Computed values

Ni2CoAl intermetallic [P4/mmm, No. 123] / r2SCAN meta-GGA / bulk modulus: 192 GPa
VReBr6 [P31m] / r2SCAN+U / density: 4.83 g/cm³ / energy above competing phases: 14 meV/atom
uranium oxide (U5O13) [Pmmm, No. 47] / r2SCAN+U / bulk modulus: 158 GPa
Hf4O5N2 [Cm] / HSE06 hybrid DFT / magnetic moment: 0.00 μB per atom
LiPOF4 [C2/c, No. 15] / HSE06 hybrid DFT / magnetic moment: 0.00 μB per atom
scandium zirconium phosphide (Sc3Zr2P4) [R-3m, No. 166] / r2SCAN meta-GGA / magnetic moment: 0.00 μB per atom
BaCaF4 [I41/amd] / DFT (PBE) / formation energy: -3.86 eV per atom
UMo8 intermetallic [R-3, No. 148] / DFT (PBE) / formation energy: 0.05 eV per atom
BaPdH3 [Pm-3m] / r2SCAN meta-GGA / formation energy: -0.54 eV per atom
NaMn4AsSe3 [P4mm] / r2SCAN+rVV10 / computed least direct gap: 1.15 eV
TiFeBe4 intermetallic [Cmmm, No. 65] / r2SCAN meta-GGA / density: 3.84 g/cm³ / cohesive energy: 4.23 eV/atom / states at Fermi level: 0.37 per eV per atom
potassium lithium nickel oxide (K2LiNi3O8) [R-3m, No. 166] / r2SCAN+U / magnetic moment: 0.07 μB per atom
thallium cadmium tin sulfide (Tl2CdSnS4) [I-42m, No. 121] / HSE06 hybrid DFT / computed least direct gap: 1.44 eV
CoSrSi2O6 [C2/c, No. 15] / DFT (PBEsol) / largest atomic moment: 2.50 μB / magnetisation: 0.00 T / lead of parallel spins over the best other order: -4 meV per magnetic atom
lanthanum nickel gallium arsenide (LaNi4Ga2As2) [I4/mmm, No. 139] / r2SCAN meta-GGA / shear modulus: 42 GPa / Young's modulus: 112 GPa
Pb3(PO4)2 [C2] / DFT (PBE) / density: 6.65 g/cm³ / energy above competing phases: 20 meV/atom / cohesive energy: 5.00 eV/atom; vs experiment: Pb3(PO4)2 (low-temperature monoclinic, C2/c): density 7.38 g/cm³ (single crystal, directly measured density)
thallium silver sulfide (TlAgS) [P21/m, No. 11] / r2SCAN+rVV10 / density: 7.81 g/cm³ / energy above competing phases: 37 meV/atom / cohesive energy: 3.11 eV/atom
barium copper oxide (BaCu2O2) [C222, No. 21] / DFT (PBEsol) / volume: 19.1 Å³ per atom; vs experiment: BaCu2O2 (I41/amd): volume 16.48 Å³/atom (diffraction)
damiaoite (In2Pt) / r2SCAN meta-GGA / volume: 21.9 Å³ per atom; vs experiment: volume 21.48 Å³/atom (diffraction)
ThCr2Si2-type Co2BaAs2 / r2SCAN meta-GGA / magnetic moment: 0.00 μB per atom
lithium lutetium oxide (LiLuO2) [C2/m, No. 12] / r2SCAN meta-GGA / computed least direct gap: 4.76 eV
sodium lithium tin sulfide (Na2Li2Sn3S8) [P-4, No. 81] / r2SCAN meta-GGA / computed band gap: 2.33 eV
KCo4S4 [Cmmm], double counting: fixed, kelvin: 600 / PBEsol+DMFT at 600 K with a fixed double counting / magnetic ions' share of the states at the poorer edge of the gap by DMFT, taken as 0 if there is no gap or a wide band sets it: 0.0 %
manganese fluoride (MnF3) [C2/c, No. 15], transition: Curie / PBE+U linear response, mean field / mean-field Curie temperature by linear response: 222 K